First-principles data

With MACE-MPA-0 (machine-learned potential), we obtain for Co3GePd3Si2 (space group P-6) (remark: without LO-TO splitting) a maximum zone-center phonon frequency (no LO-TO splitting) of 353 1/cm.
Calculations on Se (space group Pmma) with r2SCAN+D4 yield a DOS near EF (about ±0.2 eV) of 0.431 states/eV per atom and a mean Fermi speed of 10.64 10⁵ m/s.
Calculations on HfO4Sn (space group P-4m2) with LDA (remark: doubtful: it includes the strain energy of another functional's geometry) yield a heat of formation of -2.90 eV per atom.
With PET-OMat-S (machine-learned potential), we obtain for AsBInP (space group Pmm2) a Debye temperature (elastic) of 281.5 K.
In the lab, GeMgO3 (C2/c) at ambient pressure shows a volume of 10.88 Å³/atom (293 K, diffraction). With PBEsol+D3(BJ), we obtain for clinopyroxene GeMgO3 (space group C2/c) (pressure: 3 GPa) a V/N of 10.6 Å³ per atom.
With optB86b-vdW, we obtain for GaIn2P2As (space group P3m1) a V/N of 25.0 Å³ per atom.
Calculations on MoN2Ti (space group P-6m2) with GGA-PBEsol (remark: without LO-TO splitting) yield a maximum zone-center phonon frequency (no LO-TO splitting) of 604 1/cm.
With LDA, we obtain for Al2Cs2O3S (space group R-3m) (under biaxial strain of +1.5% in the (0001) plane) a theoretical energy gap of 3.00 eV.